We ran HSE06@PBE on orthorhombic Li2CaNb2O7 (space group Cmcm, no. 63) and found that its calculated band gap is 3.94 eV. When a sheet of PbHgTe2 (space group R3m) (3 layers) is calculated with HSE06@PBE, the calculated band gap is 0.66 eV. We ran DFT (PBE) on rhombohedral SnSi3C4 (space group R3m, no. 160) and found that its calculated band gap is 0.57 eV. We ran DFT (PBE) on a (0001) film of zirconium (around 13 angstroms thick, outermost zirconium swapped out for scandium) and found that its calculated band gap is 0.00 eV. When the (100) surface of NbW (space group Cmmm) (6.4 Å film) is calculated with DFT (PBE), the calculated band gap is 0.00 eV. When rhombohedral GaLuIn2O6 (space group R3, no. 146) is calculated with DFT (PBEsol), the calculated band gap is 2.15 eV. When Ga2TeSe (space group R3m) is calculated with HSE06@PBE (remark: doubtful: the step to a band edge, which was taken from another method's bands, may not hold here), the calculated band gap is 0.64 eV. Experiment gives GaTe0.5Se0.5 (alloy, monoclinic, C2/m) a band gap of 1.8 eV (nanostructure, photoluminescence). When the (010) orthorhombic InSn surface (space group Cmme, no. 67) (t_film = 6.9 Å) is calculated with DFT (r2SCAN), the calculated band gap is 0.00 eV. Experiment gives bulk InSn (phase not stated) a band gap of 0 eV (a metal, no gap). We ran DFT (PBEsol) on the (10-11) rhombohedral As3P surface (space group R-3m, no. 166) (t_film = 16.2 Å) and found that its calculated band gap is 0.00 eV. We ran DFT (r2SCAN) on the (001) NaCl-type yttrium bismuthide surface (t_film = 9.4 Å) and found that its calculated band gap is 0.00 eV. Experiment gives bulk YBi (Fm-3m) a band gap of 0 eV (metallic, no gap). When Sr2CaMgF8 (space group I4/mmm) is calculated with DFT-LDA, the calculated band gap is 6.21 eV. When the (010) orthorhombic Zr3CN2 surface (space group Immm, no. 71) (t_film = 6.9 Å) is calculated with DFT (r2SCAN), the calculated band gap is 0.00 eV.